Computed values

compound; symmetry; case; method; remark; result; expt.
wolframite-type MgMoO4; P2/c; Sc substituting for Mo, 1 in 4; hybrid DFT (HSE06); -; "calculated width of the largest electronic gap close to EF 2.224 eV; calculated ε(lowest unoccupied) − ε(highest occupied) 2.224 eV; total spin magnetic moment of the cell 3 μB; largest single-site spin moment (m_max) 0.832 μB"; undoped MgMoO4 (C2/m): band gap 4.97 eV (single crystal, optical absorption edge)
Ti6In2N; Fm-3m; (111) surface, 4.8 Å film; DFT-PBEsol; -; E_surf 1.88 J/m^2; -
monoclinic Mo2SeTe3; C2/m; -; PET-OMat-S (machine-learned potential); doubtful: it includes the strain energy of another functional's geometry; formation energy per atom -0.36 eV atom⁻¹; -
hexagonal Hf4InGaN2; P-6m2; phosphorus replacing nitrogen (P_N), 1 in every 8 substituted; hybrid DFT (HSE06); -; average DOS within approximately ±0.4 eV of the Fermi level 0.275 states/eV per atom; -
tetragonal Mg5In4Al (110); P4/mmm; 9.0 Å thick; MS-PBEl; -; average DOS within approximately ±0.2 eV of the Fermi level 0.427 states/eV per atom; -
monoclinic Pt7Sn3 (100); C2/m; 15.2 Å thick; DFT (r2SCAN); -; average DOS within approximately ±0.2 eV of the Fermi level 0.326 states/eV per atom; -
tetragonal Hf3TiPd2; P4mm; neutral palladium vacancy (V_Pd) (8-fold site), supercell of 24 atoms; DFT (r2SCAN); -; average DOS within approximately ±0.4 eV of the Fermi level 0.729 states/eV per atom; -
monoclinic MgZn3La4Sn4; C2/m; -; DFT (r2SCAN); -; "mean Mg–neighbor distance (12 nearest neighbors) 3.209 Å; mean Zn–neighbor distance (12 nearest neighbors) 3.202 Å"; -
B20 PtAl; P213; -; HSE12s; -; average DOS within approximately ±0.4 eV of the Fermi level 0.196 states/eV per atom; -
orthorhombic Sr2SiO4; Fddd; -; r2SCAN+D3(BJ)-ATM; -; formation energy per atom -3.29 eV atom⁻¹; Sr2SiO4 (phase not stated): formation enthalpy -2304.5 kJ/mol (298 K)
triclinic Y4Hf2ZrO12; P1; -; r2SCAN+rVV10; doubtful: it includes the strain energy of another functional's geometry; formation energy per atom -4.00 eV atom⁻¹; -
rhombohedral Be17Ta2; R-3m; -; TM; -; average DOS within approximately ±0.4 eV of the Fermi level 0.174 states/eV per atom; -